Formula; Symmetry; System; measured; Theory; Remark; Result
TiPdGe; P-62m; -3% biaxial strain in the (0001) plane; -; rev-vdW-DF2; -; density of states N(E) averaged over approximately EF ± 0.2 eV 0.587 states/eV per atom
ordered Ta0.5Nb0.5C; Pmm2; constrained to the TaNbN2 lattice; -; optB88-vdW; -; density of states N(E) averaged over approximately EF ± 0.2 eV 0.744 states/eV per atom
Hg2Zn2Se3Te; Pm; -; -; PET-OMAD-S (machine-learned potential); -; cell volume per atom 27 Å3/atom
HfTi3Si3Ge; Pm; +3.6% biaxial strain in the (010) plane, other dimensions held; -; PET-OMAD-S (machine-learned potential); -; "strain-induced change in total energy 36.32 meV per atom; average in-plane normal stress (+ tensile, − compressive) 9.707 GPa"
WMoSe2Te2; P-6m2; -0.75% biaxial strain in the (0001) plane; -; optB88-vdW; doubtful: the gap is so narrow that the bands may be crossed or inverted; calculated lowest direct bandgap 0.110 eV
Li2AuGa; F-43m; -; -; DFT (PBEsol); -; incompressibility 70 GPa
BeCd2HgTe4; Pmm2; -; -; DFT-LDA; "doubtful; without LO-TO splitting"; highest phonon wavenumber at q = 0 (without LO–TO splitting) 460 cm^-1
Al4Te2SeS; P3m1; -; -; PBE+D3(BJ); doubtful; "direction-averaged optical dielectric constant 7.628; direction-averaged n(0) 2.762"
ZrV2SSe5; P3m1; -; -; r2SCAN+rVV10; -; "density of states N(E) averaged over approximately EF ± 0.2 eV 0.394 states/eV per atom; spin polarisation near the Fermi level 69.46 %; largest local magnetic moment (spin contribution) 1.364 Bohr magnetons"
ordered Cd0.5Zn0.5Te; P-4m2; biaxially strained by -2.4% in the (110) plane; -; PET-OMat-S (machine-learned potential); -; "strain-induced change in total energy 5.803 meV per atom; average in-plane normal stress (+ tensile, − compressive) -1.210 GPa"
KSr2AsI2; P-6m2; -; -; SCAN; -; cell volume per atom 38 Å3/atom
SnCu; P4/nmm; -; -; DFT (PBEsol); -; "mass per unit volume 8.222 g/cm^3; mean nearest-neighbour distance 2.659 Å; lattice parameter a 3.120 Å; lattice parameter c 7.563 Å; average distance from the Sn site to its 14 nearest neighbors 3.248 Å"
Lu2O3; P-3m1; -; Lu2O3 (I213): volume = 14.02 Å³/atom (diffraction); DFT-LDA; -; cell volume per atom 12 Å3/atom
La2CrO6; I-42m; -; -; DFT (PBE); -; "mass per unit volume 4.903 g/cm^3; mean nearest-neighbour distance 2.000 Å; lattice parameter a 4.299 Å; lattice parameter c 15.61 Å; average distance from the Cr site to its 4 nearest neighbors 1.653 Å"
InB7N8; Amm2; -; -; rev-vdW-DF2; -; cell volume per atom 10 Å3/atom
MnCoAs; P4/nmm; -; -; PET-OMat-S (machine-learned potential); -; ΔEf -0.2 eV per atom
W6PtAl; Pm-3; +1.5% biaxial strain in the (001) plane; -; EAM (force field); -; cell volume per atom 17 Å3/atom
Pd; -; biaxially strained by -1% in the (001) plane; unstrained Pd (Fm-3m): volume = 14.75 Å³/atom (diffraction); PW91; -; cell volume per atom 15 Å3/atom
Fe9AuSn2; Cmmm; -; -; DFT (PBEsol); -; ΔEf 0.1 eV per atom
Pd3NiTe4; R3m; -; -; DFT-LDA; -; ΔEf -0.2 eV per atom
D023 HfAl3; I4/mmm; +2% uniaxial strain along [001]; -; r2SCAN meta-GGA; -; density of states N(E) averaged over approximately EF ± 0.2 eV 0.246 states/eV per atom
Ge6Si5C; P3m1; at 5 GPa; -; DFT (PBE); -; density of states N(E) averaged over approximately EF ± 0.4 eV 0.102 states/eV per atom
HfSnSe4; C2/m; biaxially strained by +3.6% in the (100) plane; -; PBE+D3(BJ); -; "longest Sn–X distance (X = first-shell neighbor) 2.842 Å; relative change in the (100) interplanar spacing -2.847 %"
Sr3Bi2O8; R-3m; constrained to the Sr3V2O8 lattice; -; r2SCAN meta-GGA; -; harmonic average of the effective mass of holes over crystal directions 0.672 m_0
rutile WO2; -; -; WO2 (monoclinic, P21/c): formation enthalpy = -590 kJ/mol; r2SCAN meta-GGA; doubtful: it includes the strain energy of another functional's geometry; ΔEf -2.0 eV per atom
Hf2Au; I4/mmm; biaxially strained by -1.5% in the (001) plane; -; PET-MAD-S 1.6 (machine-learned potential); without LO-TO splitting; highest phonon wavenumber at q = 0 (without LO–TO splitting) 157 cm^-1
TlLiI2; P4/mmm; -; -; HSE06 hybrid DFT; -; calculated lowest direct bandgap 2.702 eV
TaTi3Si4; Pmmm; constrained to the ZrTi3Si4 lattice; -; DFT (PBE); -; density of states N(E) averaged over approximately EF ± 0.2 eV 0.616 states/eV per atom
Ce2Ru3Pt3B4; P6/mmm; -0.75% uniaxial strain along [0001]; -; DFT (PBEsol); -; "strain-induced change in total energy 0.558 meV per atom; uniaxial stress (tension positive) -1.990 GPa"
GaAlN2; P3m1; +3% biaxial strain in the (0001) plane; -; HSE06@PBE; -; calculated bandgap energy 3.4 eV
stishovite (SiO2); P42/mnm; -; formation enthalpy = -874.4 kJ/mol (stishovite, 298 K); PBEsol+D3(BJ); -; ΔEf -2.9 eV per atom
wurtzite BP; P63mc; -; BP (sphalerite, F-43m): density = 2.97 g/cm³ (theoretical (X-ray) density); r2SCAN meta-GGA; -; "lattice parameter a 3.188 Å; lattice parameter c 5.290 Å; mass per unit volume 2.981 g/cm^3; mean nearest-neighbour distance 1.957 Å; shortest P–X distance (X in the first shell) 1.957 Å; longest P–X distance (X = first-shell neighbor) 1.979 Å"